Calculated properties

According to WC, MgZnPI (#7) (superlattice with a 2 + 2 repeat) has a m$_e$* of 0.18 mₑ.
At the r2SCAN level, HfZrV$_4$ (#216) (superlattice with a 1 + 1 repeat) shows a ρ$_{calc}$ of 8.048 g/cc, a ⟨d$_{NN}$⟩ of 2.733 angstrom, a lattice parameter a of 7.311 angstrom, an average distance d$_{avg}$ from Zr to the 16 nearest atoms of 3.065 angstrom and an average distance d$_{avg}$ from Hf to the 16 nearest atoms of 3.065 angstrom.
In experiments on AlN (P63mc), the density is 3.26 g/cm³ (hexagonal, theoretical) and a = 3.11, c = 4.97 Å (wurtzite). At the PBE level, wurtzite AlN shows a ρ$_{calc}$ of 3.190 g/cc, a ⟨d$_{NN}$⟩ of 1.904 angstrom, a lattice parameter a of 3.132 angstrom, a unit cell dimension c of 5.024 angstrom and an average distance d$_{avg}$ from Al to the 4 nearest atoms of 1.907 angstrom.
According to r2SCAN, CsLuSeS (P21/m) (2 + 2 superlattice) has a heat of formation of -2.02 eV/atom.
At the optB88-vdW level, SrCaN (#10) (superlattice with a 1 + 1 repeat) shows a density of states N(E) averaged over approximately E$_F$ ± 0.4 eV of 0.330 states/eV per atom.
According to SCAN, SnPbGeSi (#115) (superlattice with a 4 + 4 repeat) (remark: doubtful: the k-mesh, or the interpolation on it, may be too coarse) has a density of states N(E) averaged over approximately E$_F$ ± 0.4 eV of 0.081 states/eV per atom.
According to optB86b-vdW, an ultrathin sheet of BiSbSeTe$_2$ (double layer, interlayer rotation 180°, Te at the Sb top site) (remark: doubtful) has an ionization potential of 5.04 eV.
According to PET-MAD-S 1.6 (machine-learned potential), ZrTiSiGe (Pm) has a V/N of 16.9 Å³ per atom.
In experiments on In2O3 (R-3c), the volume is 12.61 Å³/atom (diffraction). At the PBEsol level, In$_2$O$_3$ (#164) shows a V/N of 12.4 Å³ per atom.
According to r2SCAN, PdPtNi2Zn4 (Pmmm) (2 + 2 superlattice) has a density of states N(E) averaged over approximately E$_F$ ± 0.4 eV of 0.282 states/eV per atom.
According to PBE, CdZnSe$_2$ (#186) has a V/N of 26.6 Å³ per atom.
At the MEAM (force field) level, MnFe2Co (P-6m2) shows a V/N of 11.7 Å³ per atom.